First-principles data

* AuPtBa₂ [#38]: DFT-r2SCAN (remark: doubtful: two programs disagree under PBEsol) lattice constant b 4.424 Å
* PNO₂F₆ [#65], P = 2 GPa: HSE06+D3 (remark: doubtful: two programs disagree under rVV10) lattice constant b 6.674 Å, change in volume -8.394 %
* PdTeO₄ [#15]: DFT-PBEsol (remark: doubtful) lattice constant b 6.997 Å, mean distance from the Te site to its 4 nearest neighbours 1.945 Å
* AuPO₄ [#15]: DFT-r2SCAN (remark: doubtful: two programs disagree under PBEsol) lattice constant b 5.753 Å
* NbSi₂ [#63]: DFT-r2SCAN (remark: doubtful: two programs disagree under PBEsol) lattice constant b 14.26 Å
* HgN₂ [#12]: DFT-r2SCAN (remark: doubtful: two programs disagree under PBEsol) lattice constant b 5.854 Å, lattice constant c 7.607 Å
* AgCuN₂C₂O₂ [#12]: HSE06+D3 (remark: doubtful: two programs disagree under rVV10) lattice constant b 4.045 Å
* SnCaNa₂STe₃ [#8], +2% equibiaxial strain in (100): DFT-r2SCAN lattice constant b 9.747 Å, lattice constant c 8.180 Å, density 3.382 g/cm³, mean distance to the nearest neighbour 2.678 Å, shortest distance from S to its first shell of neighbours 2.442 Å, longest distance from S to its first shell of neighbours 2.766 Å
* Cd₂Br₃Cl₃ [#5], P = 1 GPa: DFT-PBEsol (remark: doubtful) lattice constant b 6.373 Å
* VNO₂F₆ [#65], P = 4 GPa: r2SCAN+D3(BJ) (remark: doubtful) lattice constant b 6.231 Å, shortest distance from N to its first shell of neighbours 1.113 Å, longest distance from N to its first shell of neighbours 1.113 Å, change in volume -11.94 %
* TeO₂ [#19]: DFT-PBEsol lattice constant b 4.941 Å, lattice constant c 8.565 Å, density 5.834 g/cm³, mean distance to the nearest neighbour 1.894 Å; vs observed: a = 4.351, b = 4.898, c = 8.576 Å (diffraction, on the paper's own axes); TeO2 (P41212): density 5.9 g/cm³
* Ag₂POF₅ [#44]: DFT-PBEsol lattice constant b 7.696 Å, density 4.110 g/cm³, mean distance to the nearest neighbour 1.755 Å
* PtNO₂F₆ [#65], P = 3 GPa: r2SCAN+D3(BJ) lattice constant b 6.751 Å, lattice constant c 5.437 Å, density 5.096 g/cm³, mean distance to the nearest neighbour 1.656 Å, shortest distance from F to its first shell of neighbours 1.879 Å, longest distance from F to its first shell of neighbours 1.896 Å
* TlHSiF₆ [#1]: DFT-PBEsol (remark: doubtful) lattice constant b 5.273 Å, lattice constant c 5.638 Å
* BiAu [#63]: DFT-PBEsol (remark: doubtful) lattice constant b 7.865 Å
* GaV₅ [#65]: DFT-r2SCAN (remark: doubtful: two programs disagree under PBEsol) lattice constant b 12.27 Å
* Sn₂OF₂ [#12]: r2SCAN+rVV10 (remark: doubtful) lattice constant b 7.874 Å; vs observed: a = 9.296, b = 8.076, c = 5.074 Å (diffraction structure determination, on the paper's own axes)
* Ag₃CuNa₂Cl₆ [#5], -3.6% equibiaxial strain in (100): DFT-PBEsol lattice constant b 5.807 Å, lattice constant c 7.849 Å, density 3.640 g/cm³, mean distance to the nearest neighbour 2.442 Å, longest distance from Na to its first shell of neighbours 2.662 Å
* AgC₂S₂O₆F₆ [#2]: r2SCAN+D3(BJ) (remark: doubtful: two programs disagree under rVV10) lattice constant b 5.040 Å; vs observed: a = 4.912, b = 5.114, c = 11.033 Å (on the paper's own axes)
* AlCu₄W [#65]: DFT-r2SCAN (remark: doubtful: two programs disagree under PBEsol) lattice constant b 10.88 Å
* CdN₆ [#5]: DFT-r2SCAN (remark: doubtful) lattice constant b 5.420 Å
* NaTlFe2O4 [C2]: DFT-PBEsol (remark: doubtful) lattice constant b 8.993 Å
* CsClF₂ [#12]: DFT-PBEsol lattice constant b 4.846 Å, density 3.043 g/cm³, mean distance to the nearest neighbour 2.142 Å, β of the conventional cell 104.4 °
* VF₅ [#9]: r2SCAN+D3(BJ) lattice constant b 6.027 Å, density 2.913 g/cm³, mean distance to the nearest neighbour 1.720 Å, β of the conventional cell 106.2 °, longest distance from F to its first shell of neighbours 1.735 Å